CdAg$_{2}$GeTe$_{4}$ (Fmm2) was studied in r2SCAN meta-GGA, where its cell volume per atom equals 32 Å³/atom. Sn$_{4}$Pt$_{4}$MnLi$_{3}$ (P$\bar{4}$3m) was studied in r²SCAN+rVV10 (remark: not the ground state), where its cell volume per atom equals 19 Å³/atom. Within r2SCAN meta-GGA, Nb2PtGa3 (P63/mmc) is found to have a cell volume per atom of 15 Å³/atom. LuInTeSe (Cm) was studied in r2SCAN meta-GGA, where its cell volume per atom equals 32 Å³/atom. Within r²SCAN+rVV10, ReVW$_{2}$Te$_{8}$ (Imm2) is found to have a cell volume per atom of 26 Å³/atom. TiCl2 (R3m) was studied in r²SCAN+rVV10, where its cell volume per atom equals 19 Å³/atom. Within DFT (PBEsol), InCo$_{2}$Y$_{2}$ (C2/c) is found to have a cell volume per atom of 19 Å³/atom. Pd5PtGe3 (Amm2) was studied in PET-OMat-S (machine-learned potential), where its cell volume per atom equals 16 Å³/atom. NaKCsP (P$\bar{3}$m1) was studied in r2SCAN meta-GGA, where its cell volume per atom equals 35 Å³/atom. Within PET-OMAD-S (machine-learned potential), HfBe$_{2}$ (Cmmm) is found to have a cell volume per atom of 13 Å³/atom. beta-tin was studied in DFT (PBEsol), where its cell volume per atom equals 27 Å³/atom. In the lab, it shows a volume of 27.05 Å³/atom (diffraction). Within DFT (PBEsol), AuNaC$_{2}$ (P4/mmm) is found to have a cell volume per atom of 18 Å³/atom. GeSc2Te4 (I-4m2) was studied in PET-MAD-S 1.6 (machine-learned potential), where its cell volume per atom equals 30 Å³/atom. H$_{4}$MnS$_{2}$Cl$_{2}$ (C2/m) was studied in r²SCAN+D3(BJ), where its cell volume per atom equals 16 Å³/atom. SnPd$_{2}$Sc$_{2}$ (P4/mbm) was studied in DFT (PBEsol), where its cell volume per atom equals 18 Å³/atom. Within EAM (force field), Pd$_{3}$Ag$_{5}$ (C2/m) is found to have a cell volume per atom of 16 Å³/atom.